Calculated properties

| crystal | symmetry | system | experiment | functional | cell volume per atom [A^3/atom] |
|---|---|---|---|---|---|
| triclinic Al1 Cl7 Se1 | P1, No. 1 | 6 GPa | Al1 Cl7 Se1 (P1) at ambient pressure: volume = 28.02 Å³/atom (diffraction) | MACE-MPA-0+D3(BJ) (machine-learned potential) | 22 |
| tetragonal Co2 Cu1 In1 | P4/mmm, No. 123 | - | - | r2SCAN meta-GGA | 14 |